In3BN4 (P-43m), Ge substituting for B, 1 in 8 | r²SCAN+SOC | substitution energy: 0.1 eV
B2Mn2Y (No. 139), neutral Y-on-Mn antisite defect, calculated in a cell of 25 atoms | HSE06 | density of states within about 0.4 eV of the Fermi level: 0.317 states/eV per atom | spin polarisation near the Fermi level: -5.34 % | net spin moment of the cell: 24.43 μB | largest spin moment on one atom: 3.174 μB
HfZrNiGeSi (Cm) | BEEF-vdW (remark: doubtful: it includes the strain energy of another functional's geometry) | energy of mixing from Hf2NiGeSi and Zr2NiGeSi in the C2/m structure: 0.525 meV/atom
SrMgZnF6 (P312) | LDA+U | volume: 13 Å³ per atom
L10 VIr (P4/mmm), As substituting for Ir, 1 in 16 | LDA | density of states within about 0.4 eV of the Fermi level: 1.003 states/eV per atom
Sr3Pt7Zn2 (C2/m), neutral antisite Pt on the Zn sublattice (Pt_Zn), supercell of 48 atoms | SOGGA | density of states within about 0.4 eV of the Fermi level: 0.511 states/eV per atom
(11-20) MgCrF6 surface (P312), 4.8 Å thick | HSE06 | largest spin moment on one atom: 1.683 μB
K3MnH5 (I4/mcm), neutral Mn interstitial, 36-atom cell | r2SCAN (remark: not the ground state) | largest shift of a host atom: 1.278 Å
InGaAsSb (Pmn21), Pb atom occupying a Ga lattice site (Pb_Ga), substituted fraction x = 1/8 | HSE06 | substitution energy: 1.4 eV
(110) HfIrSn surface (F-43m), 4.5 Å thick | HSE06 | computed band gap: 0.0 eV
MnNi2 (I41/amd), (001) surface, 5.4 Å film | HSE06 | computed band gap: 0.0 eV
Pt3In7 (Im-3m) | MS-PBEl | density of states within about 0.4 eV of the Fermi level: 0.251 states/eV per atom
LaNi6Ge4 (P-6m2), In substituting for Ge (9-fold site), 1 in 12 | PBEsol | substitution energy: 1.2 eV
(11-20) CsLaSTe surface (R3m), 4.5 Å thick | HSE06 | ionization potential: 5.1 eV
Hf3TaFe4 (P4/mmm) | PBEsol | density of states within about 0.4 eV of the Fermi level: 0.678 states/eV per atom | spin polarisation near the Fermi level: 34.73 % | largest spin moment on one atom: 0.623 μB
Ga6As3P2Sb (Cm) | PBEsol | energy of mixing from Ga6P5Sb and Ga6As5Sb in the Cm structure: 16.30 meV/atom
Ta4Mn (I4/m), (110) surface, 5.1 Å film | HSE06 (remark: doubtful: it includes the strain energy of another functional's geometry) | surface energy: 3.1 J/m²
AgGaTe2 (Pmn21) | LDA | computed band gap: 0.0 eV [observed: AgGaTe2 (I-42d): band gap 1.32 eV]
(001) LiPoO2Br surface (P21/m), 21.5 Å thick | PBEsol | surface energy: 0.8 J/m²
Hf3MoRu2 (P4/mmm) | HISS | computed band gap: 0.0 eV
SrSnO3 (Imma) | SCAN | computed widest gap near the Fermi level: 2.428 eV | computed gap between filled and empty levels: 2.428 eV [observed: SrSnO3 (orthorhombic perovskite, Pnma): band gap 4.27 eV (indirect)]
Sr5Au2Ga (Fmmm), Cd substituting for Ga, 1 in 4 | r²SCAN+SOC (remark: doubtful: it includes the strain energy of another functional's geometry) | substitution energy: 0.1 eV
Ta3Ge2 (P4/mbm) | r2SCAN | formation energy: -0.3 eV per atom
(100) RaAg2SiSe4 surface (I222), 10.3 Å thick | HSE06 (remark: doubtful: the cells may differ in a second way, such as a distortion that only some of them made, so their differences needn't come from the stated change) | computed smallest direct gap: 1.618 eV
AsSeCl (P3m1) | PET-OMAD-S+D3(BJ) (machine-learned potential) | shear modulus (Hill average): 19.82 GPa | Young's modulus (Hill average): 50.21 GPa | elastic constant C11: 83.12 GPa | elastic constant C12: 25.54 GPa | elastic constant C13: 18.67 GPa | elastic constant C33: 45.87 GPa
(010) Tl2HgSe2 surface (Pbam), 5.7 Å thick | r2SCAN | ionization potential: 5.0 eV
BeHg3Te2S2 (Cmm2) | PBEsol | formation energy: -0.2 eV per atom
Sc5As4S (I4/m) | HSE06 | computed band gap: 0.0 eV
PtAgO2 (C2/m), (110) surface, 8.8 Å film | r2SCAN | electron affinity: 5.7 eV
Cs2ThCl6 (Fm-3m), K atom occupying a Cs lattice site (K_Cs), substituted fraction x = 1/8 | OFR2 | computed widest gap near the Fermi level: 4.840 eV | computed gap between filled and empty levels: 4.840 eV
Ga4PAs2Sb (Amm2), C substituting for P, 1 in 4 | HSE06 | computed gap between filled and empty levels: 0.000 eV
Pb3Hf2TiO9 (P3m1), neutral antisite Ti on the Hf sublattice (Ti_Hf) (site 1 of 2), supercell of 30 atoms | r2SCAN | computed widest gap near the Fermi level: 2.930 eV | computed gap between filled and empty levels: 2.930 eV